Calculated properties

crystal  space group  case  experiment  theory  remark  result
Fe2SeS3  Pm  -  -  PBEsol  -  bulk modulus B 162 GPa
Pt₂CuAl  P4/mmm, No. 123  -  -  r2SCAN  without LO-TO splitting  top zone-centre optical mode 255 cm⁻¹
zinc-blende BP  F-43m  -2.4% biaxial strain in the (001) plane  unstrained BP (zinc blende, F-43m): band gap 2.0 eV  PBE0  -  theoretical band gap 2.34 eV
hexagonal close-packed magnesium  -  at 0.5 GPa  Mg (P63/mmc) at ambient pressure: shear modulus 17.3 GPa (single crystal, Hill average of measured single-crystal constants), Young's modulus 45 GPa (soft), C11 59.7 GPa (experimental value quoted from the AIP Handbook); Mg (hexagonal, P63/mmc) at ambient pressure: C12 25.7 GPa (single crystal, 298 K, adiabatic), C13 21.7 GPa (single crystal, 293 K, ultrasonic)  PBEsol  -  average electron speed at the Fermi level 10.35 10⁵ m/s; isotropic shear modulus μ (Hill approximation) 21.04 GPa; modulus of elasticity (Hill average) 53.71 GPa; second-order elastic constant C11 70.15 GPa; second-order elastic constant C12 29.66 GPa; second-order elastic constant C13 21.93 GPa
CaSn  Cmcm  on the lattice of BaSn  -  PBE  -  theoretical band gap 0.00 eV
BN  F-43m  +1% biaxial strain in the (111) plane  unstrained BN (cubic, F-43m): density 3.49 g/cm³ (polycrystal, compact pressed at 2440 C, no residual graphitic BN, water immersion); unstrained BN (zincblende, F-43m): a = 3.615 Å (298 K)  PBEsol  -  lattice constant a 3.629 angstrom; theoretical density 3.448 g cm⁻³; mean nearest-neighbour distance 1.561 angstrom; shortest bond length from B to its first coordination sphere 1.561 angstrom; longest B–neighbour distance in the first coordination sphere 1.575 angstrom; lattice strain Δd/d_0 of the (111) planes -0.157 %
delafossite cuprous aluminate  R3̄m, No. 166  -  -  HSEsol  -  theoretical band gap 3.50 eV
AuAg₂In  P3m1, No. 156  -  -  PBEsol  -  V/N 18.1 A^3/atom
PbSiO₄  I4₁md, No. 109  -  -  PET-OMAD-S (machine-learned potential)  doubtful: the cell and its end members may not have kept one structure  energy of mixing ΔE_mix (reference states: PbO₂ and SiO₂, both in space group P42/mnm) 193.4 meV atom⁻¹
ordered CaTe₀.₅S₀.₅  P4/mmm, No. 123  -  -  PET-OMAD-S (machine-learned potential)  -  V/N 27.0 A^3/atom
GaAl₂N₃  I4̄m2, No. 119  -  -  PET-OMAD-S (machine-learned potential)  -  Tr(κ_L)/3 at 300 K 108.8 W/(m K); κ_L (⊥ c, 300 K) 127.9 W/(m K); lattice thermal conductivity (κ_xx + κ_yy + κ_zz)/3 at 300 K with one isotope per element 113.9 W/(m K)
B₂AlN₃  P3m1, No. 156  -  -  PET-OMAD-S (machine-learned potential)  without LO-TO splitting  top zone-centre optical mode 1148 cm⁻¹
3C-silicon carbide  -  -3.6% biaxial strain in the (001) plane  unstrained SiC (3C, F-43m): Debye temperature 1200 K (300 K); unstrained SiC (cubic, F-43m): longitudinal speed of sound 11.2 km/s; unstrained SiC (phase not stated): transverse speed of sound 7.8 km/s (ceramic, armour-grade tile, density 3.154 g/cm3, ultrasonic); unstrained SiC (β, F-43m): Poisson's ratio 0.19  PBEsol  -  polycrystalline Poisson's ratio ν (Hill average) 0.210; speed of sound (longitudinal, polycrystalline) 12.41 km s⁻¹; transverse sound velocity v_t of the polycrystalline aggregate 7.522 km s⁻¹; Debye temperature derived from elastic moduli 1155 K
lonsdaleite silicon  -  +1.5% biaxial strain in the (10-10) plane  unstrained Si (Fd-3m): volume 20.02 Å³/atom (300 K, diffraction)  PBEsol  -  V/N 20.5 A^3/atom
trigonal dititanium carbide  R3̄m, No. 166  -  -  PBEsol  -  V/N 12.8 A^3/atom
Ag (silver)  Fm3̄m, No. 225  -  bulk modulus 105 GPa  EAM (force field)  -  bulk modulus B 104 GPa